Calculated properties

GeBi$_{4}$Te$_{7}$ (space group No. 164), Pb$_{Bi}$ defect (site 2 of 2), 1 in 12 | LDA | calculated maximum gap around the Fermi energy: 0.370 eV | calculated E$_{LUMO}$ − E$_{HOMO}$: 0.000 eV; vs experiment: undoped GeBi4Te7 (P-3m1): band gap 0.21 eV (electrical resistivity)
ordered Sc$_{0.5}$Ga$_{0.5}$N (space group No. 166), Si$_{N}$ defect, 1 in 14 | HSE | calculated maximum gap around the Fermi energy: 0.828 eV | calculated E$_{LUMO}$ − E$_{HOMO}$: 0.000 eV
MnZnAl4Te8 (space group P1), neutral Al vacancy (site 2 of 2), 28-atom cell | HSE | calculated maximum gap around the Fermi energy: 1.026 eV | calculated E$_{LUMO}$ − E$_{HOMO}$: 0.131 eV | M$_{tot}$ per cell: 7 Bohr magnetons | highest spin moment of any atom: 4.269 Bohr magnetons
Cs2ClBr (space group R-3m) | PBE0 | calculated maximum gap around the Fermi energy: 6.341 eV | calculated E$_{LUMO}$ − E$_{HOMO}$: 6.341 eV
GeSi$_{2}$N$_{4}$ (space group No. 9), Ge$_{Si}^{×}$ defect (site 1 of 2), 28-atom cell | GGA-PBE | calculated maximum gap around the Fermi energy: 3.109 eV | calculated E$_{LUMO}$ − E$_{HOMO}$: 3.109 eV
ordered Hg$_{0.5}$Cd$_{0.5}$Se$_{0.5}$Te$_{0.5}$ (space group No. 25), V$_{Se}^{×}$ defect, 32-atom cell | GGA-PBE | calculated maximum gap around the Fermi energy: 0.310 eV | calculated E$_{LUMO}$ − E$_{HOMO}$: 0.310 eV
4H-PbI$_{2}$, Bi$_{Pb}$ defect, 1 in 8 | PBE+D3 (remark: doubtful: the moment doesn't fit the electron count, so bands are partly filled on this k-mesh) | calculated maximum gap around the Fermi energy: 1.871 eV | calculated E$_{LUMO}$ − E$_{HOMO}$: 0.000 eV; vs experiment: PbI2 (P63mc): band gap 2.49 eV (nanostructure, 27 nm, 4 K, band-edge exciton photoluminescence peak wavelength)
ordered Mg$_{1.5}$Zn$_{0.5}$SnO$_{4}$ (space group No. 166), Al$_{Sn}$ defect, 1 in 4 | mBJ | calculated maximum gap around the Fermi energy: 2.897 eV | calculated E$_{LUMO}$ − E$_{HOMO}$: 0.000 eV